Calculated properties

We ran GGA-PBEsol on InN₄Sc₂Y (space group No. 65) (remark: doubtful) and found that its low-frequency dielectric constant is 116.6. We ran r²SCAN on RhScZn₄ (space group No. 216) (ε_[001] = -1.2%, uniaxial) (remark: doubtful) and found that its low-frequency dielectric constant is 54.0. We ran r²SCAN on HfPRh (space group No. 216) (remark: doubtful) and found that its low-frequency dielectric constant is 19.6. We ran r²SCAN on S₂Te₃Zn₅ (space group No. 119) and found that its low-frequency dielectric constant is 10.2. When AlGaTe₅ (space group No. 82) is calculated with r²SCAN, the low-frequency dielectric constant is 20.3. We ran GGA-PBEsol on AlAuHf (space group No. 216) (remark: doubtful) and found that its low-frequency dielectric constant is 24.6. We ran r2SCAN+D3(BJ) on InAl3N4 (space group R3m) and found that its low-frequency dielectric constant is 9.0. We ran r²SCAN on Be₄Cd₃S₆Se (space group No. 160) and found that its low-frequency dielectric constant is 8.9. When RbLi2BiBr3Cl3 (space group P1) (-1% biaxial strain in the (100) plane) is calculated with r²SCAN, the low-frequency dielectric constant is 9.5. When La₂NaOS₅Ta (space group No. 1) is calculated with r²SCAN, the low-frequency dielectric constant is 24.2. When Br₆In₂NaY (space group No. 146) (under +1.8% shear between [0001] and [11-20]) is calculated with GGA-PBEsol, the low-frequency dielectric constant is 12.4. We ran r²SCAN on BeS₂Te₂Zn₃ (space group No. 5) and found that its low-frequency dielectric constant is 9.6. When CsH₆RbSi (space group No. 216) is calculated with GGA-PBEsol, the low-frequency dielectric constant is 6.4. We ran r²SCAN on Ca₂InO₆Sb (space group No. 12) (biaxially strained by -1.6% in the (100) plane) and found that its low-frequency dielectric constant is 25.7. When NiAs-type magnesium sulfide is calculated with GGA-PBEsol, the low-frequency dielectric constant is 13.6. Experiment gives MgS (rock salt, Fm-3m) a static permittivity of 11. When ClHNa₂O (space group No. 11) is calculated with r²SCAN, the low-frequency dielectric constant is 6.2. When Ca4Bi2O (space group I4/mmm) is calculated with GGA-PBEsol (remark: doubtful), the low-frequency dielectric constant is 33.4. We ran r²SCAN on Rb3KPo2 (space group P-4m2) and found that its low-frequency dielectric constant is 5.9. We ran r²SCAN on Ca₃MgO₄ (space group No. 65) (ε_[001] = -1.6%, uniaxial) and found that its low-frequency dielectric constant is 17.2. As measured, Ca3MgO4 (alloy, Fm-3m) has a static permittivity of 10 (film, 15 nm, capacitance-voltage). We ran r²SCAN on Zn4AsPN6 (space group Cm) (+2% biaxial strain in the (010) plane) and found that its low-frequency dielectric constant is 11.3. When α-Zn2V2O7 (space group C2/c) (+1% biaxial strain in the (001) plane) is calculated with GGA-PBEsol, the low-frequency dielectric constant is 10.0. Measurements on unstrained Zn2V2O7 (C2/c) find a static permittivity of 9.67 (polycrystal, microwave dielectric measurement). We ran GGA-PBEsol on baddeleyite-type titanium dioxide (under +1.5% shear between [100] and [010]) and found that its low-frequency dielectric constant is 27.4. Experimentally, unstrained TiO2 (rutile, P42/mnm) has a static permittivity of 100 (static). We ran GGA-PBEsol on AgTeO (space group P1) (-1% biaxial strain in the (001) plane) (remark: doubtful) and found that its low-frequency dielectric constant is 19.0. We ran r²SCAN on Mg2Be3S4Se (space group Imm2) and found that its low-frequency dielectric constant is 7.6.